Computed values

Crystal & Symmetry & System & Method & Remark & Result & measured \\
\hline
MgScAu2Si2 & P-6m2 & - & HSE & - & calculated energy band gap 0.00 eV & - \\
In2Ga4AlP7 & #44 & uniaxial [100] strain of +2%, laterally clamped & r²SCAN & - & energy difference ΔE with respect to the unstrained lattice 4.064 meV per atom; uniaxial stress (+ tensile, − compressive) 2.937 GPa & - \\
Sc6TeO12 & #148 & - & HISS & - & calculated energy band gap 6.75 eV & - \\
MgIr2In & #123 & - & r²SCAN & - & ρab (phonon-limited, 300 K) 3.377 μΩ·cm; 300 K lattice-scattering resistivity along c 3.289 μΩ·cm; electron-phonon coupling strength λ 0.114; electronic mean free path ℓ at 300 K 36.66 nm & - \\
rubidium iodate (RbIO3) & #31 & - & r²SCANh & - & calculated energy band gap 3.75 eV & RbIO3 (R3m): optical gap = 4.0 eV (at an unstated temperature) \\
CdGa2O4 & P-42m & +1.2% biaxial strain in the (001) plane & r²SCAN+D4 & - & mean atomic volume 14.1 Å^3/atom & - \\
ScPd5Al4 & #123 & - & HSE & doubtful: it includes the strain energy of another functional's geometry & formation energy -1.05 eV/atom & - \\
V7Cr & I4/mmm & - & r²SCAN & - & calculated energy band gap 0.00 eV & - \\
K3H2Br & P-3m1 & - & r²SCAN0 & - & calculated energy band gap 5.69 eV & - \\
half-Heusler TaRuSb & - & uniaxial [001] strain of +3.6%, laterally clamped & r²SCAN & - & energy difference ΔE with respect to the unstrained lattice 21.18 meV per atom; uniaxial stress (+ tensile, − compressive) 9.465 GPa & - \\
NaCdP & #216 & - & r²SCAN & - & mean atomic volume 21.5 Å^3/atom & - \\
CaB2HfO6 & R-3c & - & r²SCAN+D3(BJ) & - & effective mass of electrons 1.67 m₀ & - \\
Mg3Cd3Se2Te4 & #156 & +1% biaxial strain parallel to (0001), zero out-of-plane strain & GGA-PBEsol & - & energy difference ΔE with respect to the unstrained lattice 1.823 meV per atom; half-trace of the in-plane stress tensor (compression negative) 0.914 GPa & - \\
PtNiCu6 & #123 & - & GGA-PBEsol & - & frequency of the lowest Γ-point optical mode (negative values denote imaginary frequencies) 105.6 1/cm; ρab (phonon-limited, 300 K) 3.647 μΩ·cm; 300 K lattice-scattering resistivity along c 3.569 μΩ·cm; electron-phonon coupling strength λ 0.113; electronic mean free path ℓ at 300 K 25.82 nm & - \\
Ba4PtP & P2/m & +0.5% biaxial strain in the (010) plane & r²SCAN & without LO-TO splitting & highest-frequency Γ mode without LO–TO splitting 208 1/cm & - \\
Ta2Mn & #139 & - & r²SCAN+rVV10 & - & calculated energy band gap 0.00 eV & - \\
antimony triselenide (Sb2Se3) & #164 & - & rVV10 & - & formation energy -0.25 eV/atom & Sb2Se3 (Pnma): formation enthalpy = -128.7 kJ/mol (298.15 K, weighted average of two determinations, calorimetry) \\
hexagonal molybdenum phosphide & - & (0001) in-plane biaxial strain of +1.5% & optB88-vdW & - & mean atomic volume 15.0 Å^3/atom & unstrained MoP (P-6m2): volume = 14.35 Å³/atom (diffraction) \\
Rb6Cl2IBr3 & C2 & - & rev-vdW-DF2 & - & calculated energy band gap 3.90 eV & - \\
RuAl2 & #225 & - & r²SCAN & - & D_calc 5.217 g/cm^3; average distance from each atom to its closest neighbor 2.521 Å; lattice parameter a 5.822 Å; mean distance between the ruthenium site and the 8 closest atoms 2.521 Å & RuAl2 (Fddd): density = 6.206 g/cm³ (X-ray) \\
t-lanthanum vanadate & - & under 3 GPa pressure & r²SCAN & - & mean atomic volume 14.8 Å^3/atom & LaVO4 (P21/c) at ambient pressure: volume = 13.91 Å³/atom (diffraction) \\
tin ditelluride (SnTe2) & #166 & in the unit cell of TiTe2 & r²SCAN+rVV10 & - & electronic DOS in a window of about ±0.2 eV centered on the Fermi energy 0.585 states/eV per atom; mean carrier speed at the Fermi energy 6.601 10⁵ m/s & - \\
Ca4Zn3HgAs4 & #1 & - & r²SCAN & - & lattice parameter a 5.492 Å; lattice parameter b 7.879 Å; lattice parameter c 7.888 Å; D_calc 5.054 g/cm^3; average distance from each atom to its closest neighbor 2.687 Å & - \\
Ni3InSn2 & P6/mmm & - & GGA-PBEsol & - & formation energy -0.30 eV/atom & - \\
HgPb3Se4 & P-43m & - & GAM & - & mean atomic volume 40.5 Å^3/atom & - \\
MoWB & #63 & - & PET-MAD-S 1.6 (machine-learned potential) & - & isotropic shear modulus μ (Hill approximation) 133.4 GPa; Hill-averaged Young's modulus 336.4 GPa; Poisson's ratio νH in the Hill approximation 0.261; longitudinal sound velocity vl (polycrystalline) 5.599 km/s; transverse sound velocity vt of the polycrystalline aggregate 3.186 km/s; Debye temperature from elastic wave velocities 457.6 K & - \\
ZrTaAg & P4/nmm & - & HSE & - & calculated energy band gap 0.00 eV & - \\
KPtO6I & #149 & - & r²SCAN0 & - & calculated energy band gap 4.88 eV & - \\
AuCuZn & #156 & - & MACE-MPA-0 (machine-learned potential) & - & bulk modulus B 121 GPa & - \\
Ti2Al3 & #83 & - & PET-MAD-S 1.6 (machine-learned potential) & - & bulk modulus B 104 GPa & - \\
La2PdAgGe2 & #187 & - & MACE-MPA-0 (machine-learned potential) & - & bulk modulus B 65 GPa & - \\
ScAu5Si & #123 & - & DFT-LDA & - & formation energy -0.36 eV/atom & - \\